Calculated properties

Calculations on CaYRh4 [F-43m] (spin-orbit: if heavy) with anisotropic Eliashberg theory in r2SCAN yield a superconducting temperature by anisotropic Eliashberg theory in r2SCAN, with any correction for spin-orbit coupling of 0.4 K. With DFT-r2SCAN, we obtain for KBaBi [F-43m, cubic] a density of 4.36 g/cm³, an energy above competing phases of 45 meV/atom and a cohesive energy of 2.61 eV/atom. With DFT-HSE06, we obtain for Be5Te3Se2 [I-4m2, tetragonal] a theoretical least direct gap of 2.71 eV. Calculations on Y2Th2N3 [R-3m, rhombohedral] with DFT-r2SCAN yield a formation energy of -1.51 eV per atom. With DFT-r2SCAN, we obtain for a (110) slab of Y2NiRh [Fm-3m, cubic] (nonmagnetic calculation) a work function of 3.32 eV. With DFT-r2SCAN, we obtain for TaVMo2 [Fm-3m] a magnetic moment of 0.00 μB per atom. Calculations on a (10-11) slab of hexagonal tungsten carbide [P-6m2, hexagonal] with DFT-r2SCAN yield a surface energy of 4.05 J/m². As measured, WC (P-6m2) has a mean surface energy of 2.8 J/m². Calculations on ScWC2 [P6_3/mmc, hexagonal] with DFT-r2SCAN yield a spin polarisation of the current, negative for the minority spin of 0.00 %, a lowest plasma frequency of any direction of 3.24 eV, a highest plasma frequency of any direction of 4.63 eV, a resistivity times mean free path of 9.7 10⁻¹⁶ Ω m², a resistivity times mean free path, along the best axis of 7.7 10⁻¹⁶ Ω m² and a resistivity times mean free path, along the worst axis of 20.2 10⁻¹⁶ Ω m². Calculations on rubidium oxide [P-3m1, trigonal] with optB86b-vdW yield a formation energy of -1.05 eV per atom. Measurements on Rb2O (antifluorite, Fm-3m) find a formation enthalpy of -330 kJ/mol (298 K). Calculations on BaMg4Cd2 [P4_2/mnm, tetragonal] with DFT-r2SCAN yield a magnetic moment of 0.00 μB per atom. Calculations on MnFeF5 [C2/c, monoclinic] with r2SCAN+U, with HSE06's ε∞ yield a static dielectric constant of 11.8. With DFT-r2SCAN, we obtain for Sr4La4BeAl5HfReO24 [Cm, monoclinic] a formation energy of -3.25 eV per atom. Calculations on strontium metaborate [Pccn, orthorhombic] with r2SCAN, of the electrons alone, at long wavelengths yield a birefringence of 0.094 and a refractive index of 1.649. Experiment gives SrB2O4 (Pbcn) a refractive index of 1.66 (powder, at 589 nm, greatest principal value, grain immersion). With DFT-HSE06, we obtain for RbInAs4 [C2, monoclinic] a theoretical least direct gap of 1.76 eV. With DFT-r2SCAN, we obtain for a (201) slab of Y2NF3 [P-4m2, tetragonal] a surface energy of 0.89 J/m². Calculations on the (100) surface of NiAlGe [F-43m] (no spin) with DFT-r2SCAN yield a surface energy of 1.84 J/m². Calculations on TiSi39C40 [Pmm2, orthorhombic] with DFT-HSE06 yield a formation energy of -0.26 eV per atom. Calculations on ScZrNb4Cu3 [P4/nmm, tetragonal] (spin-orbit: if heavy) with linear response in r2SCAN yield an electron-phonon coupling λ of 1.21. Calculations on PtTiO4 [Cmmm, orthorhombic] (temperature: 300) with Boltzmann equation in r2SCAN+U yield a mean lattice thermal conductivity at 300 K by the Boltzmann equation in r2SCAN+U of 29.34 W/(m K), a lattice thermal conductivity in its worst direction at 300 K by the Boltzmann equation in r2SCAN+U of 19.53 W/(m K), a ratio of the best direction's lattice thermal conductivity to the worst's at 300 K by the Boltzmann equation in r2SCAN+U of 2.49, a mean width of the phonons, as a share of their frequency, at 300 K by the Boltzmann equation in r2SCAN+U of 1.85 % and a share of the lattice thermal conductivity that is tunnelling between modes at 300 K by the Boltzmann equation in r2SCAN+U of 1.32 %. With DFT-r2SCAN, we obtain for a (010) slab of perovskite strontium stannate [Pnma, orthorhombic] a surface energy of 1.42 J/m². Calculations on Zn5As2S10 [C2, monoclinic] with DFT-r2SCAN yield a formation energy of -0.54 eV per atom. Calculations on Nb2O3F3 [C2/c] with DFT-r2SCAN yield a density of 3.86 g/cm³, an energy above competing phases of -14 meV/atom, a cohesive energy of 6.14 eV/atom and a states at Fermi level of 0.30 per eV per atom. Calculations on Cu37Ga9Si6 [R3m, rhombohedral] (wavelength: 633, thickness: 10) with DFT-r2SCAN yield a mean absorption of a small sphere in water from 400 to 700 nm of 13.2 μm² per μm³, a mean absorption of a small sphere in water from 700 to 1350 nm of 2.7 μm² per μm³ and a mean ε2 of the transitions between bands from 800 to 2500 nm of 66.0. With Meep, on r2SCAN with the gap of HSE06, we obtain for NaSbN2 [R3m, rhombohedral] a wire-grid extinction ratio at 193 nm of 33.8 dB and a wire-grid transmittance at 193 nm of 17 %. Calculations on a (104) slab of LiUCo2B8 [Pmc2_1, orthorhombic] with DFT-r2SCAN yield a surface energy of 2.15 J/m². With r2SCAN+rVV10, we obtain for PbTe3 [P4/mmm] a shear modulus of 14 GPa and a Young's modulus of 39 GPa. Calculations on Ag2AuGe2Si3P6 [Cm] with DFT-r2SCAN yield a density of 5.19 g/cm³, an energy above competing phases of 7 meV/atom and a cohesive energy of 3.82 eV/atom. Calculations on CsYTe2 [R-3m, rhombohedral] with DFT-HSE06 yield a volume of 39.7 Å³ per atom. With DFT-r2SCAN, we obtain for indium monosulfide [Pnnm, orthorhombic] a shear modulus of 20 GPa and a Young's modulus of 47 GPa. Calculations on ScZr2Te2 [I4mm, tetragonal] with r2SCAN+rVV10 yield a formation energy of -0.89 eV per atom. With DFT-PBEsol, we obtain for LiMgTi2TaC2O3 [R3m, rhombohedral] a phonon-limited resistivity at 300 K of 32.8 μΩ cm. With Boltzmann equation in r2SCAN, we obtain for B2AsP [I-42d, tetragonal] (temperature: 300) a mean lattice thermal conductivity in r2SCAN at 300 K of 263.0 W/(m K), a lattice thermal conductivity in its worst direction at 300 K by the Boltzmann equation in r2SCAN of 262.88 W/(m K), a ratio of the best direction's lattice thermal conductivity to the worst's at 300 K by the Boltzmann equation in r2SCAN of 1.00, a mean width of the phonons, as a share of their frequency, at 300 K by the Boltzmann equation in r2SCAN of 0.12 % and a share of the lattice thermal conductivity that is tunnelling between modes at 300 K by the Boltzmann equation in r2SCAN of 0.09 %.